Calculated properties

CaGe (Cmcm, No. 63), -1.5% biaxial strain parallel to (001) | MACE-MPA-0 (machine-learned potential) | volume 24.4 Å³/atom
InB2P2Sb (P3m1) | PET-MAD-S 1.6 (machine-learned potential) | volume 18.1 Å³/atom
TaTiW6 (Cmmm, No. 65) | DFT (r2SCAN) | volume 16.0 Å³/atom
HfMn3P2 (I4mm, No. 107) | AM05 | volume 12.9 Å³/atom
ReAlSi (P4/nmm, No. 129) | r2SCAN-L | volume 13.5 Å³/atom
Sn2PbSi (I-42d, No. 122) | MACE-MPA-0 (machine-learned potential) | volume 32.7 Å³/atom
Ti3Te5Se (R3, No. 146) | rVV10 | volume 27.2 Å³/atom
SnSi7 (Cm) | GFN1-xTB (tight binding) | volume 22.9 Å³/atom
monoclinic Ag2CO3, P = 12 GPa | DFT (r2SCAN) | volume 10.8 Å³/atom; vs measured: Ag2CO3 (P21/m) at ambient pressure: volume = 12.57 Å³/atom (diffraction)
BaZn4La (F-43m) | DFT (PBEsol) | volume 21.6 Å³/atom
HfTiTaSn (P4mm) | hybrid DFT (HSE06) | volume 19.4 Å³/atom
LaLuO3 (R-3) | DFT (r2SCAN) | volume 15.5 Å³/atom
cubic CaSiO3 perovskite (Pm-3m), -1% uniaxial strain along [001] | DFT (PBEsol) | volume 9.1 Å³/atom; vs measured: unstrained CaSiO3 (P-1): volume = 12.56 Å³/atom (diffraction)
TiFe2Ga (Fm-3m, No. 225) | MS2 | volume 12.0 Å³/atom; vs measured: volume = 12.54 Å³/atom (diffraction)
Sr2SeS2 (C2/m, No. 12) | PET-MAD-S 1.6 (machine-learned potential) | volume 27.3 Å³/atom
RhPb2 (Fm-3m, No. 225) | SCAN | volume 23.9 Å³/atom; vs measured: RhPb2 (I4/mcm): volume = 21.64 Å³/atom (diffraction)